Simulation summary

We ran vdW-DF3-opt2 on paraelectric SbSI and found that its a is 8.512 Å, its b is 4.083 Å and its c is 10.179 Å. Measurements on it find a = 8.49, b = 4.16, c = 10.1 Å (diffraction, on the paper's own axes).
When monoclinic Zn₂P₂S₆ (space group C2/m) is calculated with HSE06, the mean atomic volume is 22.6 A^3/atom.
When hcp Er is calculated with HSEsol (remark: 4f moments left out), the magnetic moment per atom is 0.62 Bohr magnetons per atom. In the lab, it shows a saturation moment per atom of 9.1 μB (low-temperature saturation magnetization).
We ran revTPSS on orthorhombic BaZnF₄ (space group Cmc2₁) and found that its a is 4.202 Å, its b is 14.707 Å and its c is 5.888 Å. Experimentally, it has a = 4.194, b = 14.539, c = 5.84 Å (150 K, diffraction, on the paper's own axes).
We ran r2SCAN+D4 on rock-salt SrSe (space group Fm-3m) and found that its mean atomic volume is 30.6 A^3/atom. Experiment gives it a volume of 30.23 Å³/atom (diffraction).
When monoclinic CoPS₃ (space group C2/m) is calculated with PBE0, the a is 5.929 Å, the b is 10.281 Å, the c is 7.483 Å and the crystallographic angle β is 106.01 deg. In the lab, CoPS3 (C2/m) shows a = 5.895, b = 10.19 Å (monoclinic layered, single crystal, 160 K, single-crystal neutron diffraction, on the paper's own axes).
We ran r2SCAN+D3 on orthorhombic HoFeO₃ and found that its enthalpy of formation is -2.88 eV/atom. When HoFeO3 (Pnma) is measured, the formation enthalpy is -1364 kJ/mol, or -2.828 eV/atom (298.15 K, solid-state electrochemical cells and DSC).
We ran r2SCAN on perovskite KNiF3 (space group Pm-3m) and found that its calculated band gap is 3.24 eV. In the lab, it shows a band gap of 6.2 eV (cubic perovskite, approximate value).
We ran r2SCAN+D3, with HSE06's ε∞ on cubic Cu₃CdTi₄O₁₂ (space group Im3̄) and found that its static relative permittivity is 160.0.
When orthorhombic Sr₂SnSe₅ (space group P2₁2₁2) is calculated with LAK, the mean atomic volume is 28.9 A^3/atom. Experimentally, Sr2SnSe5 (P21212) has a volume of 26.99 Å³/atom (293 K, diffraction).
We ran HSE06 with spin-orbit coupling on triclinic K₂Au₂SnS₄ (space group P1̄) (geometry: r2SCAN-rVV10) and found that its calculated smallest direct gap is 2.83 eV.
We ran LDA on B2 RuAl (space group Pm-3m) and found that its rigidity modulus μ of the isotropic aggregate is 119 GPa, its polycrystalline Young's modulus E is 304 GPa, its isotropic Poisson ratio ν is 0.283, its single-crystal elastic constant C11 is 359 GPa, its single-crystal elastic constant C12 is 171 GPa and its single-crystal elastic constant C13 is 171 GPa. In the lab, it shows a shear modulus of 106 GPa (polycrystal, experimental column of Table 8), a Young's modulus of 267 GPa (B2) and a Poisson's ratio of 0.28 (polycrystal, experimental column of Table 8).
When C15 GdFe₂ is calculated with HSE06+D3, the mean atomic volume is 16.6 A^3/atom.
We ran G0W0@PBE on HgIn2Se4 (space group I-4) (on the r2SCAN+rVV10 structure) and found that its calculated smallest direct gap is 1.41 eV. As measured, HgIn2Se4 (I-4) has a band gap of 1.58 eV (experimental column of Table 2).
When AlB2-type MgB₂ is calculated with HSE06, the mean atomic volume is 9.5 A^3/atom. When it is measured, the volume is 9.68 Å³/atom (diffraction).
We ran r2SCAN+D4 on monoclinic Li₂SO₄·H₂O (space group P2₁) and found that its a is 5.421 Å, its b is 4.781 Å, its c is 8.082 Å and its crystallographic angle β is 107.01 deg. Experiment gives it a = 5.448, b = 4.834, c = 8.141 Å (single crystal, 90 K, single-crystal X-ray diffraction, on the paper's own axes).
When CuFeSe2 (space group P-42m) is calculated with OFR2 (remark: in its own antiferromagnetic order), the magnetic moment per atom is 0.00 Bohr magnetons per atom.
We ran revTPSS on paraguanajuatite (Bi₂Se₃) and found that its a is 4.139 Å and its c is 29.912 Å. In experiments on it, a = 4.14, c = 28.7 Å (tetradymite, 298 K).
We ran PBE0 on orthorhombic CsDyZnTe₃ (space group Cmcm) (geometry: r2SCAN-rVV10) (remark: 4f levels left out) and found that its calculated band gap is 2.71 eV. In the lab, CsDyZnTe3 (Cmcm) shows a band gap of 2.12 eV (orthorhombic, approximate).
When fluorite CdF2 (space group Fm-3m) is calculated with HSE06, the zone-centre transverse optical phonon frequency is 203 cm^-1. Experiment gives CdF2 (Fm-3m) a zone-centre TO phonon of 209 cm⁻¹ (fluorite, 298 K).
We ran r2SCAN, Reuss's bound, as under hydrostatic pressure on PbBrF (space group P4/nmm) and found that its bulk modulus K is 33 GPa.
When antifluorite Na₂Se (geometry: r2SCAN-rVV10) is calculated with HISS, the calculated band gap is 3.45 eV.
We ran r2SCAN with independent particles and HSE06's gap, where absorption reaches 1 per μm on orthorhombic Bi₂I₄O₁₃ (space group P2₁2₁2₁) (at the r2SCAN geometry) and found that its calculated optical gap is 4.54 eV.
We ran HSEsol on TlAgSe2 (space group P-31m) and found that its mean atomic volume is 27.1 A^3/atom. Experimentally, it has a volume of 28.01 Å³/atom (diffraction).
When dhcp La (space group P63/mmc) is calculated with PBE+D3, the a is 3.670 Å and the c is 11.761 Å. Experimentally, La (P63/mmc) has a = 3.774, c = 12.17 Å (hexagonal).
We ran revTPSS on monoclinic NbS₂Cl₂ (space group C2/m) (remark: it relaxed far from the starting structure) and found that its enthalpy of formation is -1.10 eV/atom.
We ran LAK on perovskite LaRhO₃ and found that its enthalpy of formation is -2.48 eV/atom.
When NaNO2 (space group Imm2) is calculated with PBE+D3, the highest phonon frequency as q → 0 including the nonanalytic term is 1333 cm^-1.
When rock-salt PbTe (space group Fm3̄m) is calculated with BEEF-vdW, the single-crystal elastic constant C33 is 96.9 GPa, the single-crystal elastic constant C44 is 13.4 GPa and the single-crystal elastic constant C66 is 13.4 GPa. Measurements on it find a C44 of 13.2 GPa (300 K).
We ran BLYP on perovskite KMgF₃ and found that its static relative permittivity is 7.4. As measured, it has a static permittivity of 5.39 (single crystal, infrared reflectivity at room temperature).
When orthorhombic HoCoO₃ is calculated with PBE+D3, the enthalpy of formation is -2.39 eV/atom.
We ran vdW-DF3-opt2 on rock-salt BaSe (space group Fm-3m) and found that its rigidity modulus μ of the isotropic aggregate is 22.8 GPa, its polycrystalline Young's modulus E is 57.5 GPa, its isotropic Poisson ratio ν is 0.259, its single-crystal elastic constant C11 is 94.6 GPa, its single-crystal elastic constant C12 is 12.4 GPa and its single-crystal elastic constant C13 is 12.4 GPa.